DFT results

r2SCAN+U predicts that Ba₂F₇Mn (space group P2₁/c) has a crystal density of 5.07 g/cm³ and a formation energy with respect to competing phases of 32 meV atom⁻¹.

r²SCAN predicts that CdFe2S4 (space group I-4) has a site magnetic moment (max.) of 3.41 μ_B, a spontaneous magnetization of 0.00 T and an energy gain of the FM state over the most stable alternative spin configuration of -511.2 meV per magnetic atom.

derived from r2SCAN+rVV10 and from the RPA on formation and cohesion (on r2SCAN's orbitals) predicts that LiZn2ScS4 (space group P3m1) has a −ΔHf/V from the RPA of 12.89 kJ/cm³.

r²SCAN gives BaHfAg4 (space group Pmma) a mean atomic volume of 25 Å³ per atom.

r²SCAN predicts that C15 LaNi₂ (space group Fd-3m) has a shear modulus of 31 GPa and a Young's modulus E of 85 GPa.

HSE predicts that Cu3VO6 (space group P-1) has an E_form of -1.2 eV/atom.

r²SCAN gives BaO₈Rb₂Te₂(01-18) (space group R-3m) a surface energy per unit area of 0.3 J/m2.

r2SCAN+U gives HfV2O5 (space group P21/c) a crystal density of 7.00 g/cm³ and a formation energy with respect to competing phases of 48 meV atom⁻¹.

HSE gives anosovite-type tritantalum pentanitride a net magnetization of 0.0 μB per atom.

r²SCAN predicts that B₂Ru₃Ti (space group Pnma) has an E_form of -0.5 eV/atom.

r2SCAN+rVV10 gives O₇RuTeTi (space group P2₁2₁2) a site magnetic moment (max.) of 1.06 μ_B, a spontaneous magnetization of 0.00 T, an abs(P(EF)) of 0.00 % and an energy gain of the FM state over the most stable alternative spin configuration of -151 meV per magnetic atom.

r²SCAN predicts that AlGaInMnTi₄(1 0 0) (space group Pmmm) has a surface energy per unit area of 1.6 J/m2.

r2SCAN+rVV10 predicts that CuO₅TeTi (space group P2₁/c) has a mean atomic volume of 12 Å³ per atom.

r²SCAN gives NbWCo4 (space group F-43m) a calculated bandgap of 0.0 eV.

r²SCAN gives CMoV (space group Pna2₁) a net magnetization of 0.0 μB per atom.

r2SCAN+rVV10 predicts that Bi2Mn2O3S2 (space group I4/mmm) has a site magnetic moment (max.) of 3.77 μ_B, a spontaneous magnetization of 0.00 T and an energy gain of the FM state over the most stable alternative spin configuration of -246 meV per magnetic atom.

r²SCAN gives B₄Co₈Ir₃Mn (space group Pm) a mean atomic volume of 10 Å³ per atom.

r²SCAN predicts that Li2GeIrO6 (space group R3) has a shear modulus of 103 GPa and a Young's modulus E of 257 GPa.

r2SCAN+rVV10 gives MgNa₂Sc₂Te₅ (space group C2/m) (remark: the crystal is unstable) a ΔE_rxn for Te(s) release of 1.89 eV per Te atom.

r²SCAN gives AgAlO₆Ti₂ (space group C2/m) a crystal density of 4.99 g/cm³, a formation energy with respect to competing phases of 46 meV atom⁻¹, an atomization energy per atom of 6.11 eV/atom and a Fermi-level density of states of 0.15 per eV per atom.

r2SCAN+U predicts that NiFe2SnO6 (space group Pnnm) has a bulk modulus K of 186 GPa.

r2SCAN+rVV10 predicts that indium sesquiselenide (In₂Se₃) (space group P-3m1) has a mean atomic volume of 26 Å³ per atom. When In2Se3 (R-3m) is measured, the volume is 27.85 Å³/atom (diffraction).

r2SCAN+rVV10 predicts that cobalt monocarbide (CoC) (space group F-43m) has an E_form of 0.6 eV/atom.

r²SCAN predicts that Sr3AuPO2 (space group Pmm2) has a crystal density of 5.68 g/cm³, a formation energy with respect to competing phases of 93 meV atom⁻¹, an atomization energy per atom of 4.61 eV/atom and a Fermi-level density of states of 0.08 per eV per atom.